MnBiO3 in Pm-3m, cubic
functional: PBEsol+DMFT
largest lasting moment of a d shell in the paramagnet: 3.765 μB
largest instantaneous moment of a d shell: 3.909 μB

Sn5Se6 in R-3m, rhombohedral, at the lattice parameters of Sn5Te6
functional: r2SCAN+rVV10
mean distance to the nearest neighbour: 2.884 Å
mean distance from the Se site to its first shell of neighbours: 3.000 Å

orthorhombic Cr3C2, P = 4.5 GPa
functional: LDA
density of states within about 0.4 eV of the Fermi level: 0.690 states/eV per atom

RhCu7 in Fm-3m, cubic
functional: GFN1-xTB (tight binding)
longitudinal speed of sound in a polycrystal: 3.810 km/s
transverse speed of sound in a polycrystal: 1.728 km/s
elastic Debye temperature: 242.2 K

Zr2GeC MAX phase
functional: PET-OMat-S (machine-learned potential)
shear modulus (Hill average): 82.52 GPa
Young's modulus (Hill average): 205.9 GPa
elastic constant C11: 240.5 GPa
elastic constant C12: 93.14 GPa
elastic constant C13: 83.91 GPa
elastic constant C33: 223.1 GPa

Cr3Si-type Nb3Sb, ε_[001] = +2%, uniaxial
functional: PBEsol
density of states within about 0.2 eV of the Fermi level: 0.576 states/eV per atom
energy relative to the unstrained cell: 5.915 meV/atom
uniaxial stress, positive in tension: 5.426 GPa

CsNa2TaSe3O in Cm, at 2 GPa
functional: PBEsol
remark: doubtful
electron effective mass: 1.54 m_e

C2H4N2S2 in P2_1/c, monoclinic, P = 4 GPa
functional: HSE06+D3(BJ)
calculated band gap: 3.12 eV

CoPd2Ni2 in I4mm
functional: LDA
magnetic moment: 0.75 μB/atom

SrHfO3 in P63mc, at 15 GPa
functional: r2SCAN+rVV10+SOC
calculated smallest direct gap: 2.805 eV
observed: SrHfO3 (Pnma): band gap = 6.1 eV (film, spectroscopic ellipsometry)

MgCdC2N4 in R-3m, on the lattice of MgZnC2N4
functional: r²SCAN
hole mass (harmonic mean over directions): 1.033 m_e

UCoGa5 in P4/mmm, tetragonal, ε_biax = +0.5% in the (001) plane
functional: HSE06
calculated band gap: 0.00 eV
observed: unstrained UCoGa5 (P4/mmm): band gap = 0 eV (a metal, no gap)

TaIr3Al2 in P4/mmm, tetragonal, P = 10 GPa
functional: PBEsol
volume: 13.6 Å³/atom

InAl4P4Sb in R3m, rhombohedral
functional: LDA
calculated smallest direct gap: 0.643 eV

RbPbGeO3F in P-6m2, hexagonal, at the lattice parameters of CsPbGeO3F
functional: r2SCAN0
calculated band gap: 5.26 eV

ReAl in Pm-3m
functional: PBEsol+SOC
density of states within about 0.2 eV of the Fermi level: 1.020 states/eV per atom